formula & symmetry & system & measured & method & remark & result \\
\hline
olivine-type Cd2GeO4 & Pnma & - & - & HSEsol & - & calculated smallest valence-to-conduction band separation at the same k-point 2.80 eV \\
rhombohedral cesium tribromogermanate & No. 160 & geometry: r2SCAN-rVV10 & - & G0W0 and the Wannier-Mott model, for the lowest exciton, which may be dark or indirect & with the binding by the Wannier–Mott model & calculated optical bandgap 2.16 eV \\
tistarite (dititanium trioxide) & - & - & - & vdW-DF3-opt2 & - & local spin moment on Ti 0.00 μ_B \\
Ni2ZrAl & Fm-3m & - & - & revPBE+D3 & - & magnetic moment 0.00 Bohr magnetons per atom \\
BaTm$_2$ZnO$_5$ & No. 62 & - & - & DFT-r2SCAN & of the electrons alone, at long wavelengths & birefringence magnitude 0.0169 \\
BaMnO3 & P63mc & - & highest zone-centre phonon = 660 cm⁻¹ (single crystal, 295 K, Raman) & rev-vdW-DF2 & without LO-TO splitting & top zone-centre optical mode 652 1/cm \\
CeRu4Sb12 & Im-3 & - & - & PBE+D3 & in its own antiferromagnetic order & magnetic moment 0.00 Bohr magnetons per atom \\
RbAuCl$_4$ (rubidium tetrachloroaurate(III)) & No. 15 & - & formation enthalpy = -1.06 eV/atom (isoperibol solution calorimetry) & rVV10 & - & formation energy from the elements -1.11 eV/atom \\
half-Heusler hafnium nickel stannide & No. 216 & - & volume = 18.77 Å³/atom (diffraction) & AM05 & - & atomic volume 18.3 Å3/atom \\
lacunar spinel GaV4Se8 & F-43m & - & volume = 20.02 Å³/atom (diffraction) & DFT-r2SCAN & - & atomic volume 20.4 Å3/atom \\
CdSb & Pbca & - & volume = 28.46 Å³/atom (diffraction) & PET-OMATPES (a learned potential that was trained on r2SCAN), at its own relaxed structure and not DFT's & - & atomic volume 29.4 Å3/atom \\
rhombohedral cesium triiodogermanate & - & - & - & optB88-vdW & - & formation energy from the elements -0.89 eV/atom \\
rutile (titanium(IV) oxide) & - & - & shear modulus = 112.04 GPa (rutile, single crystal, 298 K, Hill average from single-crystal constants, ultrasonic pulse), Young's modulus = 283 GPa (rutile, ceramic), Poisson's ratio = 0.281 (rutile, single crystal, 298 K, Hill average from single-crystal constants, Brillouin scattering), C11 = 271.4 GPa (rutile, single crystal, 298 K, adiabatic), C12 = 177.96 GPa (rutile, single crystal, 298 K), C13 = 149.6 GPa (rutile, single crystal, 298 K, adiabatic) & r2SCAN+rVV10 & - & G$_{iso}$ 119 GPa; E$_{iso}$ 305 GPa; Poisson's ratio (polycrystalline average) 0.288; elastic stiffness c11 294 GPa; elastic stiffness c12 209 GPa; elastic stiffness c13 169 GPa \\
baghdadite (Ca$_3$ZrSi$_2$O$_9$) & - & - & volume = 13.05 Å³/atom (diffraction) & B3LYP & - & atomic volume 13.4 Å3/atom \\
CoGa$_3$ & No. 136 & - & - & rev-vdW-DF2 & - & magnetic moment 0.00 Bohr magnetons per atom \\
orthorhombic La-4310 & No. 64 & - & - & rev-vdW-DF2 & - & formation energy from the elements -2.55 eV/atom \\
α-cobalt metal & No. 194 & - & volume = 11.08 Å³/atom (diffraction) & HSE06+D3 & - & atomic volume 11.3 Å3/atom \\
Cr2AlC MAX phase & P63/mmc & - & bulk modulus = 165 GPa (powder, synchrotron X-ray diffraction in diamond-anvil cell) & r2SCAN, Reuss's bound at 300 K & - & incompressibility 153 GPa \\
rock salt lithium bromide & No. 225 & - & band gap = 7.6 eV (NaCl structure) & HSE06+D3 & - & calculated band-gap energy 6.60 eV \\
RbSn$_2$Br$_5$ & No. 140 & geometry: r2SCAN-rVV10 & band gap = 3.08 eV (powder, diffuse reflectance) & G0W0@HSE06 & - & calculated smallest valence-to-conduction band separation at the same k-point 4.34 eV \\
LiH & Fm-3m & - & refractive index = 1.9847 (at 589.2 nm, 298 K, prism refraction) & BLYP & of the electrons alone, at long wavelengths & index of refraction (n) 1.98; birefringence magnitude 0.000 \\
Ni4B3 & Pnma & - & formation enthalpy = -179.1 kJ/mol (orthorhombic, 298 K) & optB86b-vdW & - & formation energy from the elements -0.29 eV/atom \\
Rb3Ti3O(PO4)3(P2O7) & Pca21 & - & - & vdW-DF3-opt2 & - & formation energy from the elements -2.68 eV/atom \\
NbSe3 & P21/m & - & - & revPBE+D3 & - & incompressibility 63 GPa \\